DFT results

ilmenite-type magnesium metastannate in R-3, #148 was studied in r²SCAN, where its cell length a equals 5.265 Å and its cell length c equals 14.10 Å. When it is measured, a = 5.25, c = 14.09 Å (ilmenite, X-ray diffraction). Within PET-MAD-S 1.6 (machine-learned potential), cubic Li₄Br₃Cl in Pm-3m, #221 is found to have a bulk modulus of 29 GPa. Within PBE, the (010) facet of monoclinic calcium diantimonide in P2₁/m, #11 (4.3 Å film) is found to have an electronic density of states near the Fermi level (within about 0.2 eV) of 0.922 states/eV per atom. A neutral Na antisite on the Ag site (Na_Ag) (next to 6 Cl) in orthorhombic Ag₂Na₂Cl₃Br in Pmm2, #25 (under +2.4% of biaxial strain in the (001) plane (on the ordered crystal's own axes), 32-atom cell, from the pure elements) was studied in LDA (remark: doubtful: it includes the strain energy of another functional's geometry), where its energy of formation equals -3.10 eV. Se7S in I4/mmm was studied in PBEsol (remark: doubtful: it includes the strain energy of another functional's geometry), where its ΔE_mix vs. Cmmm S and Cmmm Se equals 7.188 meV per atom. Se-site Cl (Cl_Se) in rhombohedral Ga₂TeSe in R3m, #160 (under -1.2% of biaxial strain in the (0001) plane (on the ordered crystal's own axes), 1 in 7) was studied in PET-OMat-S+D3(BJ) (machine-learned potential), where its ΔE_sub equals -0.09 eV. Within AM05, a neutral Si antisite on the Mg site (Si_Mg) in tetragonal BaMg₂Zn₂Si₃ in P-4m2, #115 (32-atom cell) is found to have an electronic density of states near the Fermi level (within about 0.4 eV) of 0.216 states/eV per atom. Pb-site Ga (Ga_Pb) in tetragonal Pb₂HfTiO₆ in P4mm, #99 (1 in 6) was studied in PBE, where its net magnetic moment of the simulation cell (spin only) equals 1 Bohr magnetons. Hf substituting for Ti in ZrTiN2 in P-6m2 (11.1% Hf) was studied in PBEsol, where its cell length a equals 3.057 Å, its cell length c equals 5.276 Å, its mean distance between the dopant and its 6 nearest neighbours equals 2.200 Å and its relative variation of the volume per atom equals 1.185 %. Within r²SCAN, rhombohedral carborundum in R3m, #160 is found to have a volume per atom of 10.7 A^3/atom. In experiments on SiC (P3m1), the volume is 10.34 Å³/atom (diffraction). The (001) facet of ferrite (elemental iron) (14.2 Å film) was studied in MEAM (force field), where its surface energy σ equals 2.51 J/m2. As measured, Fe (Im-3m) has a mean surface energy of 2.1 J/m² (generally measured just below the melting point). Within PBE, the (010) facet of monoclinic In₂AsSb in Cm, #8 (8.5 Å film) (remark: doubtful: it includes the strain energy of another functional's geometry) is found to have a surface energy σ of 0.29 J/m2. Within PBE, monoclinic GeCSi₁₀ in Cm, #8 is found to have a hole effective mass mh* harmonically averaged over directions of 0.239 m₀, a polycrystalline shear modulus in the Voigt-Reuss-Hill approximation of 68.32 GPa, an E_Hill of 165.4 GPa, a highest Γ-point phonon frequency of the simulation cell of 649.6 cm⁻¹, a ΔE_mix vs. C2/m GeSi₅ and C2/m CSi₅ of -5.433 meV per atom and a Poisson's ratio (Voigt–Reuss–Hill average) of 0.211. Within PBEsol, face-centered cubic metallic lead is found to have an electronic density of states near the Fermi level (within about 0.2 eV) of 0.491 states/eV per atom and an average vF of 14.29 10⁵ m/s. rhombohedral HfTaSi₂ in R-3m, #166 was studied in PET-OMat-S (machine-learned potential), where its formation energy per atom equals -0.32 eV/atom. Within PBEsol, the (110) surface of L10 PdAu in P4/mmm (6.0 Å film) is found to have a surface energy σ of 1.63 J/m2.